DFT results

| compound | space group | system | functional | remark | result | experiment |
|---|---|---|---|---|---|---|
| monoclinic ordered Pt₂Ge₀.₂Si₀.₈ (100) | C2/m, monoclinic | slab thickness = 10.2 Å | MS1 | doubtful: it includes the strain energy of another functional's geometry | γ_surf 1.71 J m⁻² | - |
| triclinic C₃NH₅Br | P1̄, triclinic | - | DFT (LDA) | - | average volume per atom 9.9 Å³ per atom | volume = 10.66 Å³/atom (100 K, diffraction) |
| tetragonal Ba₂AgZn₃In₄ | P4̄m2, tetragonal | neutral Ba on the In site (site 2 of 3), 30 atoms per supercell | r2SCAN+D4 | - | DOS near EF (about ±0.4 eV) 0.509 states/eV per atom | - |
| hexagonal U₃O₈ (101̄0) | P6̄2m, hexagonal | slab thickness = 11.7 Å | DFT (PBEsol) | - | total magnetic moment per atom 0.18 μ_B/atom | - |
| orthorhombic Ti₂Ru (010) | Cmcm, orthorhombic | slab thickness = 6.6 Å | r2SCAN+D3(BJ)-ATM | - | E_vac − EF 4.35 eV | - |
| K₂AlF₆ | - | slab model of the (101̄0) surface, approximately 10 Å thick, indexed in the ordered unit cell, with Cs on the outermost K sites | WC | - | DOS near EF (about ±0.2 eV) 1.551 states/eV per atom | - |
| Ta5Mn4Fe | P4/mmm | - | DFT (PBEsol) | - | spin polarization near EF 40.59 %; maximum spin magnetic moment on a single atom 0.793 Bohr magnetons | - |
| monoclinic TlAsSe₃ (100) | P2₁, monoclinic | slab thickness = 14.3 Å | DFT (PBEsol) | - | average distance from each atom to its closest neighbor 2.525 Å; extent of the slab's atomic coordinates along the surface normal 13.23 Å; shortest interatomic contact 2.326 Å | - |